Simulation summary

Task: estimate the HSE06@PBE result for the HgTe6Zn5(010) surface [Cm] (6.5 Å thick).
Answer: calculated band gap 2.22 eV

Q: What does r2SCAN give for a film with its surfaces parallel to the (100) planes of AlLi2O4V (slab thickness of about 10 Å, surface indexed in the ordered cell)?
A: The electron affinity is 2.17 eV.

Task: estimate the r2SCAN result for orthorhombic perovskite BaHfS3.
Answer: volume 24.5 Å³/atom

Task: estimate the PBE0@PBE result for a sheet of In4Ga2SeS5 (remark: doubtful).
Answer: ionization potential 6.96 eV

Task: estimate the LDA result for a neutral Ta vacancy in N3Nb2Ta [P-6m2] (24-atom cell, μi = μi(pure element)).
Answer: formation energy 4.22 eV

Q: What does r2SCAN give for the orthorhombic PRuZr(010) surface (3.9 Å thick) (remark: doubtful: it includes the strain energy of another functional's geometry)?
A: The surface energy is 2.29 J/m2.

Task: estimate the PBE result for the (110) surface of AlN [F-43m] (18.6 Å film).
Answer: calculated band gap 2.81 eV
When bulk AlN (zincblende, F-43m) is measured, the band gap is 5.34 eV.

Task: estimate the PBEsol result for a neutral Ge-on-Pb antisite (next to 2 Ge and 2 Pb) in GePb2 [I-4m2] (30-atom cell, Pb-rich) (remark: doubtful: it includes the strain energy of another functional's geometry).
Answer: formation energy -0.89 eV

Q: What does HSE06@PBE give for the (11-20) surface of InAlSb2 [R3m] (4.5 Å film)?
A: The calculated smallest direct gap is 1.937 eV.

Task: estimate the PBEsol result for SnTe2Zn [P4/mmm].
Answer: density 6.751 g/cm³, mean distance to the nearest neighbour 2.994 Å, mean distance from Sn to its 6 nearest neighbours 3.001 Å and mean distance from Zn to its 6 nearest neighbours 3.001 Å

Q: What does PBEsol give for the (10-10) surface of ReRu [P-3m1] (4.8 Å film)?
A: The calculated band gap is 0.00 eV.

Task: estimate the LDA result for YB6 [Pm-3m].
Answer: density of states within about 0.4 eV of the Fermi level 0.121 states/eV per atom

Q: What does HSE06 give for an ultrathin sheet of Bi4S3Te3 [C2/m] (2-layer-thick film)?
A: The calculated smallest direct gap is 0.519 eV.
Experimentally, bulk Bi2Te1.5S1.5 (alloy, R-3m) has a band gap of 0.2 eV (ARPES at 10-80 K).

Task: estimate the SevenNet-0+D3(BJ) (machine-learned potential) result for Br6GeMg [R3].
Answer: bulk modulus 13 GPa

Task: estimate the WC result for the N2ScY(110) surface [P4/mmm] (7.1 Å thick).
Answer: ionization potential 2.93 eV

Task: estimate the PBEsol result for a (001) film of MgTe (about 12 Å thick, with Se for the outermost Te).
Answer: ionization potential 4.89 eV